Calculated properties

Compound; Space group; System; Theory; Remark; Result; expt.
HP3-SiS2; -; -; optB88-vdW; -; volume 22 Å³/atom; volume 21.34 Å³/atom (diffraction)
CdAlPt4Ca4; Pmmn, #59; 2/2 SL; DFT-PBEsol; -; volume 21 Å³/atom; -
Al3CuNiCo; Pmmm, #47; 1/1 SL; DFT-PBEsol; -; magnetic moment 0.0 μB/atom; -
Cu3NiPd4; P4/mmm, #123; -; DFT-PBEsol; -; "elastic constant C44 119.2 GPa; Poisson's ratio (Hill average) 0.384; longitudinal speed of sound in a polycrystal 4.833 km/s; transverse speed of sound in a polycrystal 2.097 km/s; elastic Debye temperature 300.6 K"; -
CrV4; R-3m, #166; -; RPA@r2SCAN; -; formation energy 0.0 eV/atom; -
InSb2Se; -; two-dimensional (2D) nanosheet, two monolayers stacked with a 180° twist, antimony above selenium; r2SCAN+D4; doubtful; work function 5.3 eV; -
ordered Si0.5Ge0.5S2; I-4, #82; 1/1 SL; WC; -; volume 23 Å³/atom; -
Pt2Co8WMo; Pmn21, #31; 2/2 SL; EAM (force field); -; bulk modulus 218 GPa; -
CoPd3; P63/mmc; -; AM05; -; "density of states within about 0.4 eV of the Fermi level 1.409 states/eV per atom; spin polarisation near the Fermi level -62.40 %; largest spin moment on one atom 2.075 μB"; CoPd3 (phase not stated): ordered moment 2 μB (for Co, neutron diffraction)
Fe2SiSe; Cmcm; -; SevenNet-l3i5 (machine-learned potential); doubtful: it relaxed to a cell whose proportions differ from the given one's by over 8%; elastic Debye temperature 355.3 K; -
SnY; Cmcm, #63; -; DFT-PBEsol; -; formation energy -0.8 eV/atom; -
tetragonal LaSeF; -; -; DFT-HSE06; -; formation energy -3.2 eV/atom; -
Pt4CaSrSb4; P4mm, #99; 1/1 SL; DFT-PBEsol; -; density of states within about 0.4 eV of the Fermi level 0.469 states/eV per atom; -
Co4Ir2MoNb; C2, #5; 2/2 SL; DFT-r2SCAN; -; "density of states within about 0.4 eV of the Fermi level 0.651 states/eV per atom; spin polarisation near the Fermi level -26.96 %; largest spin moment on one atom 1.213 μB"; -
PdPt2NiSiGe; P3m1; 4 + 4 superlattice; MACE-MPA-0 (machine-learned potential); -; formation energy -0.5 eV/atom; -
Bi2Cd2SrBaH2; P21/m, #11; 2/2 SL; DFT-r2SCAN; -; "density 7.098 g/cm³; mean distance to the nearest neighbour 2.782 Å; lattice constant a 9.326 Å; lattice constant b 4.667 Å; lattice constant c 9.351 Å; β of the conventional cell 90.02 °"; -
MoCrB3; C2/m, #12; 2/2 SL; MACE-MPA-0 (machine-learned potential); -; bulk modulus 316 GPa; -
Co3RuTaTi; R3m, #160; -; DFT-PBEsol; -; volume 13 Å³/atom; -
Mn2Ca2SbAsH2; P4mm, #99; 1/1 SL; SCAN+rVV10; "not the ground state; doubtful: the cells may be in different spin or electronic states, so their differences needn't come from the stated change"; "density of states within about 0.4 eV of the Fermi level 0.406 states/eV per atom; spin polarisation near the Fermi level -10.85 %; largest spin moment on one atom 2.568 μB"; -
PtV5; Cmmm, #65; -; DFT (LDA); -; density of states within about 0.4 eV of the Fermi level 0.920 states/eV per atom; -
Sc2SeSF2; Pmm2, #25; 3/3 SL; DFT-r2SCAN; -; calculated band gap 0.9 eV; -
MnPtSe2S2; P21/m; 2 + 2 superlattice; rev-vdW-DF2; -; formation energy -0.5 eV/atom; -
Au4Ni2RuFe; P4mm, #99; 1/1 SL; DFT-PBEsol; -; "density 15.49 g/cm³; mean distance to the nearest neighbour 2.580 Å; lattice constant a 2.741 Å; lattice constant c 15.16 Å; mean distance from Fe to its 12 nearest neighbours 2.626 Å; mean distance from Ru to its 12 nearest neighbours 2.685 Å"; -
Ba2ZrTiO6; P4/mmm; 1 + 1 superlattice; DFT (LDA); -; calculated band gap 1.8 eV; Ba2ZrTiO6 (alloy, Pm-3m): band gap 3.3 eV (diffuse reflectance)
NaKTe; P4/nmm, #129; -; DFT-PBEsol; -; "onset of strong absorption (10 per μm) 3.149 eV; refractive index at 193 nm 1.042; extinction coefficient at 193 nm 1.673"; -
Ti3Sb; Cmcm; -; DFT-r2SCAN; -; density of states within about 0.4 eV of the Fermi level 1.034 states/eV per atom; -
AlCo2ZrY; Imm2, #44; -; DFT (LDA); -; calculated band gap 0.0 eV; -
TaSe2; -; two-dimensional (2D) nanosheet, parallel-stacked bilayer with Se directly above non-interfacial Se; rVV10; -; work function 4.8 eV; -
AsTe; Fm-3m, #225; -; TM; -; calculated band gap 0.0 eV; -
Rh2BiSbS2; P21; 2 + 2 superlattice; DFT-PBEsol; -; calculated band gap 0.5 eV; -
ordered TaMo1.5W1.5; Pmmm, #47; 1/1 SL; DFT-r2SCAN; -; volume 16 Å³/atom; -
Ge2BiAsSe2; P21/m, #11; 2/2 SL; r2SCAN+D3(BJ); -; formation energy -0.1 eV/atom; -